Task: estimate the r2SCAN meta-GGA result for triclinic O<sub>8</sub>SnZr<sub>3</sub> (space group P1, triclinic) (temperature: 300).
Answer: lattice thermal conductivity in its best direction at 300 K by the Boltzmann equation in r2SCAN 7.55 W/(m K), mean lattice thermal conductivity with one isotope of each element at 300 K by the Boltzmann equation in r2SCAN 6.82 W/(m K), share of the heat-carrying phonons' scattering that is by four-phonon collisions at 300 K by the Boltzmann equation in r2SCAN 4.0 %, free path beyond which half of the heat is carried at 300 K by the Boltzmann equation in r2SCAN 34.7 nm, lattice thermal conductivity along a at 300 K by the Boltzmann equation in r2SCAN 7.44 W/(m K) and lattice thermal conductivity along b at 300 K by the Boltzmann equation in r2SCAN 6.71 W/(m K)

Q: What does r2SCAN+rVV10 give for ternary skutterudite Ge<sub>3</sub>Ir<sub>2</sub>Se<sub>3</sub>?
A: The formation energy is -0.52 eV/atom.

Task: estimate the r2SCAN+rVV10 result for the monoclinic BiInSe<sub>3</sub>(100) surface (space group P2<sub>1</sub>/m, monoclinic).
Answer: surface energy 0.28 J/m2

Task: estimate the r2SCAN+rVV10 result for orthorhombic Ga<sub>5</sub>P<sub>3</sub>Se<sub>3</sub> (space group Pmm2, orthorhombic).
Answer: magnetic moment 0.00 μB/atom

Task: estimate the r2SCAN meta-GGA result for rhombohedral BHf<sub>5</sub>N<sub>4</sub> (space group R-3m, rhombohedral).
Answer: bulk modulus 251 GPa

Q: What does r2SCAN, for the best-conducting or the mean polarisation give for monoclinic Bi<sub>4</sub>Sb<sub>3</sub>Te (space group Pm, monoclinic) (remark: above a zero of ε1 at 5.62 eV that is too damped to count)?
A: The energy of the lowest plasmon for the best-conducting or the mean polarisation is 14.98 eV.

Q: What does r2SCAN meta-GGA give for rhombohedral bismuth scandate (space group R3c, rhombohedral)?
A: The density is 7.27 g/cm³, the energy above competing phases is 27 meV/atom and the cohesive energy is 5.51 eV/atom.

Q: What does r2SCAN meta-GGA give for the (21-31) surface of ScFeGe (space group P-62m)?
A: The surface energy is 1.65 J/m2.

Task: estimate the r2SCAN+rVV10 result for Mg2CdTe3 (space group Imm2).
Answer: volume 33.8 Å³/atom

Q: What does HSE06 hybrid DFT give for LiAlMo2O8 (space group P-1)?
A: The static dielectric constant is 8.9.

Task: estimate the an optimally tuned hybrid with spin-orbit coupling result for monoclinic copper germanium sulfide.
Answer: calculated band gap 1.16 eV
In experiments on it, the band gap is 1.59 eV (exciton photoluminescence).

Q: What does r2SCAN+U give for orthorhombic O<sub>3</sub>Rb<sub>2</sub>V (space group Cmcm, orthorhombic)?
A: The formation energy is -2.25 eV/atom.

Task: estimate the Boltzmann equation in r2SCAN+rVV10, with Ag's mass set to 63.5 result for AgIn3Sb2Te2 (space group P-4m2) (temperature: 300, mass of: Ag, mass: 63.5).
Answer: mean width of the phonons, as a share of their frequency, at 300 K by the Boltzmann equation in r2SCAN, with one element's mass changed 2.53 %, share of the lattice thermal conductivity that is tunnelling between modes at 300 K by the Boltzmann equation in r2SCAN, with one element's mass changed 2.46 %, share of the heat-carrying phonons' scattering that is by four-phonon collisions at 300 K by the Boltzmann equation in r2SCAN, with one element's mass changed 30.2 % and free path beyond which half of the heat is carried at 300 K by the Boltzmann equation in r2SCAN, with one element's mass changed 44.3 nm

Task: estimate the r2SCAN+U with independent particles and r2SCAN+U's gap, at long wavelengths result for triclinic Cu<sub>3</sub>O<sub>14</sub>V<sub>4</sub>Zn (space group P1, triclinic).
Answer: long-wave birefringence by independent particles 0.227 and long-wave refractive index by independent particles 2.23

Q: What does r2SCAN meta-GGA give for tetragonal ordered Mg<sub>0.75</sub>Zn<sub>0.25</sub>Te (space group I-42m, tetragonal)?
A: The lattice thermal conductivity along a at 300 K by the Boltzmann equation in r2SCAN is 12.45 W/(m K), the lattice thermal conductivity along b at 300 K by the Boltzmann equation in r2SCAN is 12.45 W/(m K), the lattice thermal conductivity along c at 300 K by the Boltzmann equation in r2SCAN is 11.84 W/(m K), the free path beyond which half of the heat is carried at 300 K by the Boltzmann equation in r2SCAN is 269.5 nm, the mean lattice thermal conductivity with one isotope of each element at 300 K by the Boltzmann equation in r2SCAN is 12.68 W/(m K) and the share of the heat-carrying phonons' scattering that is by four-phonon collisions at 300 K by the Boltzmann equation in r2SCAN is 17.1 %.

Task: estimate the HSE06 hybrid DFT result for cubic Al<sub>5</sub>O<sub>12</sub>Sc<sub>3</sub> (space group Ia-3d, cubic).
Answer: volume 9.9 Å³/atom

Task: estimate the r2SCAN, with HSE06's ε∞ result for orthorhombic CoO<sub>6</sub>Y<sub>3</sub> (space group Cmc2<sub>1</sub>, orthorhombic).
Answer: largest coupling of a longitudinal thickness vibration 0.2 %, largest longitudinal piezoelectric voltage coefficient 21.9 mV m/N, largest harvesting figure e31,f²/ε 1.7 GPa and largest coupling of a shear thickness vibration 1.9 %

Task: estimate the derived from AMSET without the carriers' screening of phonons (r2SCAN's bands fitted to HSE06's, with spin-orbit coupling), and from the phonons' Boltzmann equation (r2SCAN+rVV10) result for rhombohedral ordered ZnSe<sub>0.8</sub>S<sub>0.2</sub> (space group R3m, rhombohedral).
Answer: peak figure of merit with holes at 600 K for the lattice scaled from 300 K 0.052

Q: What does r2SCAN meta-GGA give for AgZn2InTe4 (space group I-42m)?
A: The lattice thermal conductivity along a at 300 K by the Boltzmann equation in r2SCAN is 3.85 W/(m K), the lattice thermal conductivity along b at 300 K by the Boltzmann equation in r2SCAN is 3.85 W/(m K), the lattice thermal conductivity along c at 300 K by the Boltzmann equation in r2SCAN is 3.61 W/(m K), the free path beyond which half of the heat is carried at 300 K by the Boltzmann equation in r2SCAN is 107.5 nm, the mean lattice thermal conductivity with one isotope of each element at 300 K by the Boltzmann equation in r2SCAN is 3.80 W/(m K) and the share of the heat-carrying phonons' scattering that is by four-phonon collisions at 300 K by the Boltzmann equation in r2SCAN is 21.5 %.

Task: estimate the Boltzmann equation in r2SCAN result for tetragonal Al<sub>2</sub>SSi (space group I-42d, tetragonal).
Answer: share of the lattice thermal conductivity that is tunnelling between modes at 300 K by the Boltzmann equation in r2SCAN 1.30 %, ratio of the lattice thermal conductivity in r2SCAN at 300 K in the best direction to that in the worst 1.02, lattice thermal conductivity in r2SCAN at 300 K in the worst direction 23.68 W/(m K), mean width of the phonons, as a share of their frequency, in r2SCAN at 300 K 0.9 % and mean lattice thermal conductivity at 300 K by the Boltzmann equation in r2SCAN 23.98 W/(m K)

Task: estimate the AMSET without the carriers' screening of phonons (r2SCAN's bands fitted to HSE06's, with spin-orbit coupling) result for Ba3(BO3)As (space group P63/mmc).
Answer: share of polar phonons in the pure crystal's scattering of holes at 900 K 96 %, ratio of the best axis's peak power factor with holes at 900 K by AMSET to the worst axis's at that doping 16.0, peak power factor with holes at 900 K by AMSET along the best axis 13.3 μW/(cm K²), conductivity with 10¹⁹ holes per cm³ at 900 K by AMSET 4 S/cm and mobility with 10¹⁹ holes per cm³ at 900 K by AMSET 2 cm²/(V s)

Q: What does r2SCAN meta-GGA give for the trigonal Fe<sub>5</sub>Ge(11-20) surface (space group P-3m1, trigonal)?
A: The work function is 4.70 eV.

Q: What does r2SCAN+DMFT at 600 K with U = 13 eV and with a U on the anions, paramagnetic, at long wavelengths give for tetragonal Bi<sub>2</sub>NiO<sub>6</sub> (space group P4<sub>2</sub>/mnm, tetragonal) (u: 13.0, double counting: following, bands: r2scan, kelvin: 600, wavelength: 633)?
A: The long-wave refractive index by DMFT is 2.47.

Task: estimate the HSE06 hybrid DFT result for MgS2O7 (space group P-1).
Answer: calculated least direct gap 7.87 eV